Computed values

cuprite (Cu2O), +2% isotropic strain within the (110) plane
functional: rigid-ion Morse (force field)
volume per atom: 13.1 Å^3/atom
experiment: unstrained Cu2O (Pn-3m): volume 12.97 Å³/atom (diffraction)

LaIn2O4I in P4/mmm
functional: PBEsol
volume per atom: 18.0 Å^3/atom

triclinic Zn5S3TeSe in P1, No. 1
functional: PBEsol+D3(BJ)
direction-averaged hole mass mh (harmonic mean): 0.316 m0

orthorhombic Mg3HfTi2Zr3Pd3 in Cmm2, No. 35
functional: PET-OMat-S (machine-learned potential)
speed of sound (shear waves, polycrystal): 2.174 km/s
Debye temperature ΘD from the average sound velocity: 269.7 K

rhombohedral MgHgS2 in R-3m, No. 166
functional: PBEsol+D3(BJ)
effective mass of electrons: 0.26 m0

rhombohedral GeSi7C2 in R3m, No. 160, at 2 GPa
functional: r2SCAN
remark: without LO-TO splitting
highest optical phonon frequency at Γ: 761 cm^-1

tetragonal BeCd3S4 in I-42m, No. 121
functional: r2SCAN
theoretical bandgap: 2.15 eV

tetragonal Li4OCl2 in I4/mmm, No. 139
functional: SevenNet-0 (machine-learned potential)
heat of formation: -1.84 eV/atom

monoclinic Cu2ZnY2Se5 in Cm, No. 8
functional: PBEsol
remark: doubtful
direction-averaged hole mass mh (harmonic mean): 0.940 m0

rhombohedral SnSiGe2 in R3m, No. 160, -3% isotropic strain within the (0001) plane
functional: rev-vdW-DF2
near-Fermi-level density of states (DOS, window half-width ≈ 0.2 eV): 0.101 states/eV per atom
strain energy per atom: 19.76 meV atom⁻¹
mean in-plane stress σ∥ (positive = tensile): -4.202 GPa

tetragonal SrHfPtAs2 in I-4m2, No. 119
functional: vdW-DF-cx
remark: without LO-TO splitting
highest optical phonon frequency at Γ: 214 cm^-1

wolframite InTaO4 in P2/c, -0.5% biaxial strain in the (001) plane
functional: PET-OMat-S (machine-learned potential)
wavenumber of the lowest-lying optical phonon at the Brillouin zone centre (negative if imaginary): 102.9 cm^-1